Computed values

Formula & Space group & System & Method & Volume per atom [A^3/atom] & lab value \\
\hline
SrCaTiZrO6 & F-43m & - & r²SCAN & 13 & - \\
BaCaTi2O6 & R3m & - & GGA-PBEsol & 12 & - \\
orthorhombic GaAl$_{2}$As$_{3}$ & Imm2 & - & r2SCAN+rVV10 & 23 & - \\
rock-salt indium monotelluride & - & - & MACE-MPA-0 (machine-learned potential) & 31 & volume 29.22 Å³/atom (diffraction) \\
InAlN2 & R3m & +1.6% uniaxial strain along [0001] & PET-OMAD-S (machine-learned potential) & 13 & - \\
cubic copper (Cu) & Fm$\bar{3}$m & - & CHGNet 0.3.0 (machine-learned potential) & 12 & volume 11.79 Å³/atom (293 K, diffraction) \\
orthorhombic TiC$_{2}$O$_{6}$ & C222 & - & r²SCAN & 11 & - \\
hexagonal SnZnTe$_{2}$ & P6$_{3}$mc & - & PET-OMat-S (machine-learned potential) & 37 & - \\
Co2AgCu & P2/m & +0.75% biaxial strain in the (001) plane & EAM (force field) & 13 & - \\
rhombohedral ordered In$_{0.75}$Al$_{0.25}$As & R3m & - & GGA-PBE & 28 & - \\
In4PAs2Sb & Amm2 & - & MACE-MPA-0 (machine-learned potential) & 30 & - \\
cubic titanium monosilicide (TiSi) & Fm$\bar{3}$m & - & PET-OMat-S (machine-learned potential) & 17 & - \\
orthorhombic GeSc$_{2}$Te$_{4}$ & Cccm & - & GGA-PBEsol & 28 & - \\
ZnSnH6 & R-3m & at 20 GPa & PET-OMat-S (machine-learned potential) & 7 & - \\
hexagonal Zr$_{5}$CuSn$_{3}$ & P6$_{3}$/mcm & - & SevenNet-l3i5 (machine-learned potential) & 21 & - \\
orthorhombic Al$_{2}$B$_{2}$N$_{3}$As & Pmm2 & - & rev-vdW-DF2 & 12 & - \\